Computed values

InSc2N3 (P-3m1, no. 164), +0.8% biaxial strain in the (0001) plane
functional: PBE
mean atomic volume: 12 Å^3/atom

ordered Ge0.125Si0.875C (P3m1, no. 156)
functional: SevenNet-l3i5 (machine-learned potential)
lowest optical phonon frequency at Γ (imaginary shown as negative): 81.72 cm^-1

Mo2Ni3P (P63/mmc), -0.75% biaxial strain in the (10-10) plane
functional: LDA
density of electronic states g(E) within roughly 0.4 eV on either side of the Fermi level: 0.836 states/eV per atom

β-silicon nitride, +3% uniaxial strain along [11-20]
functional: PET-MAD-S 1.6 (machine-learned potential)
total energy per atom referenced to zero strain: 8.984 meV atom⁻¹
uniaxial stress σ (positive in tension): 9.451 GPa

B1 chromium nitride
functional: PBE
remark: not the ground state
mean atomic volume: 9 Å^3/atom
measured: volume = 8.92 Å³/atom (diffraction)

PbSrHf2O6 (P4/mmm, no. 123), at 3 GPa
functional: HSE06@PBE
calculated E_g (direct): 4.664 eV

ordered Si0.5Ge2.5P4 (Pm, no. 6)
functional: PET-OMat-S (machine-learned potential)
heat of formation: 0.2 eV per atom

HfSi3C2Ge2 (P3m1, no. 156), at 16 GPa
functional: PW91
density of electronic states g(E) within roughly 0.2 eV on either side of the Fermi level: 0.246 states/eV per atom